optPBE-vdW run on ScInTe2 in P-3m1, 1/1 SL finished: formation energy per atom = -0.9 eV atom⁻¹
N12-SX run on Cs3Rb3TeSe5 in P31m, 1 + 1 superlattice finished: threshold energy for strong absorption (10 per micrometer) = 3.949 eV, optical reflectance for 589 nm light = 10.84 %, refractive index at 589 nm = 1.982, k at 589 nm = 0.001, refractive index at 193 nm = 1.990, k at 193 nm = 1.594
rVV10 run on AcHClI in R3m finished: C44 = 9.24 GPa, Poisson's ratio (Voigt–Reuss–Hill average) = 0.258
PBEsol run on fct CoPt finished: DOS within ~0.4 eV of E_F = 1.186 states/eV per atom, spin polarisation near the Fermi level = -52.92 %, highest spin magnetic moment among all atomic sites = 1.811 μB [lab value: ordered moment = 1.7 μB (for Co, on a powder)]
MS-B86bl run on ordered Cd0.5Hg0.5S in P4/mmm, 1/1 SL finished: DOS within ~0.4 eV of E_F = 0.230 states/eV per atom
r²SCAN+rVV10 run on HfNbS2Te2 in P3m1 finished: a-axis lattice constant = 3.654 angstrom, c = 12.83 angstrom, mass density = 6.612 g/cc, average nearest-neighbor distance ⟨d_NN⟩ = 2.621 angstrom, mean interatomic distance between sulfur and its 3 nearest neighbouring atoms = 2.509 angstrom
TM run on Co4Pt2Cu3Ni3 in Pmm2, 1/1 SL (remark: doubtful: it includes the strain energy of another functional's geometry) finished: formation energy per atom = 0.0 eV atom⁻¹
r2SCAN run on FeCo3Ga2 in Cmmm (remark: doubtful: it includes the strain energy of another functional's geometry) finished: formation energy per atom = -0.2 eV atom⁻¹
HSE06 run on TiIrRh in P2/m, 1 + 1 superlattice finished: formation energy per atom = -0.9 eV atom⁻¹
SevenNet-l3i5 (machine-learned potential) run on SrLaRh in Cmcm finished: B_0 = 31 GPa
PBEsol run on LiBC (lithium borocarbide) in P6_3/mmc finished: direction-averaged hole mass m_h (harmonic mean) = 0.601 m₀
WC run on full-Heusler MnFe2Si finished: atomic volume = 11 A^3/atom [lab value: volume = 10.92 Å³/atom (diffraction)]
r2SCAN run on TaNbN2 in Pmm2, 1 + 1 superlattice finished: calculated E_g = 0.0 eV
vdW-DF-C09 run on Pb2HfZrO6 in Amm2, 1/1 SL finished: direction-averaged hole mass m_h (harmonic mean) = 0.583 m₀
PBEsol run on Mn2Mo2Fe in P4/n, 2/2 SL finished: mass density = 9.335 g/cc, average nearest-neighbor distance ⟨d_NN⟩ = 2.470 angstrom, a-axis lattice constant = 6.630 angstrom, c = 5.790 angstrom, mean interatomic distance between molybdenum and its 8 nearest neighbouring atoms = 2.591 angstrom, mean interatomic distance between manganese and its 8 nearest neighbouring atoms = 2.517 angstrom
SevenNet-l3i5 (machine-learned potential) run on AgLaPd2Al2 in P-3m1 finished: formation energy per atom = -0.7 eV atom⁻¹
LDA run on ScTiGa in P4/nmm finished: DOS within ~0.4 eV of E_F = 1.210 states/eV per atom, highest spin magnetic moment among all atomic sites = 0.041 μB
HSE06 run on HfRu2Cu in P4/mmm finished: calculated E_g = 0.0 eV
PBEsol run on Cu2As2SeS in Pmc2_1, 1/1 SL finished: formation energy per atom = -0.1 eV atom⁻¹
PBEsol run on SrMgNiPdSi2 in P2/c, 2/2 SL finished: atomic volume = 18 A^3/atom
v2-sregTM run on Ti2Ni2SiGe in P2_1/m, 2/2 SL finished: DOS within ~0.4 eV of E_F = 0.527 states/eV per atom
PBEsol run on YInO3 (yttrium indium oxide) in P6_3/mmc finished: m_e* = 0.33 m₀
HSE06 run on Ti3GeN in Cmcm finished: formation energy per atom = -1.2 eV atom⁻¹
TPSSh run on La2S3 (lanthanum sulfide) in P2_1/m finished: threshold energy for strong absorption (10 per micrometer) = 3.120 eV, optical reflectance for 589 nm light = 24.32 %, refractive index at 589 nm = 2.945, k at 589 nm = 0.049, refractive index at 193 nm = 2.426, k at 193 nm = 1.984 [lab value: La2S3 (phase not stated): refractive index = 2.85 (at 589 nm, only one index listed)]
r²SCAN+rVV10 run on SnZnS2, isolated sheet, two monolayers stacked with a 180° twist, sulfur over hollow sites finished: a-axis lattice constant = 3.792 angstrom, average nearest-neighbor distance ⟨d_NN⟩ = 2.431 angstrom, thickness between the outermost atoms = 12.31 angstrom, center-to-center interlayer distance = 7.741 angstrom
PBEsol run on TlRbLi2TeSe in Pm, 4 + 4 superlattice finished: mean interatomic distance between tellurium and its 4 nearest neighbouring atoms = 2.802 angstrom, mean interatomic distance between selenium and its 4 nearest neighbouring atoms = 2.608 angstrom
rev-vdW-DF2 run on ZrSeHI, isolated sheet, bilayer, one layer rotated by 180°, Se directly above I finished: bilayer E_bind per unit area = 0.209 J/m^2
rVV10 run on ordered Si0.5Ge0.5S2 in P-3m1, 2/2 SL finished: formation energy per atom = -0.4 eV atom⁻¹
r2SCAN run on PtSnO in Pca2_1 finished: direction-averaged hole mass m_h (harmonic mean) = 1.110 m₀
SOGGA11 run on Ce2Co2SiGeH2 in P4mm, 1/1 SL finished: formation energy per atom = -0.5 eV atom⁻¹
PBEsol run on CoGe (cobalt monogermanide) in Pnma finished: atomic volume = 13 A^3/atom
MACE-MPA-0 (machine-learned potential) run on LaSc3As2P2 in Cmmm, 1/1 SL finished: VRH shear modulus G = 52.02 GPa, E_VRH = 129.0 GPa, max. Γ phonon freq. (computed cell) = 299.6 cm⁻¹, Poisson's ratio (Voigt–Reuss–Hill average) = 0.240, longitudinal sound speed in the polycrystalline material = 5.740 km s⁻¹, isotropic aggregate V_S = 3.358 km s⁻¹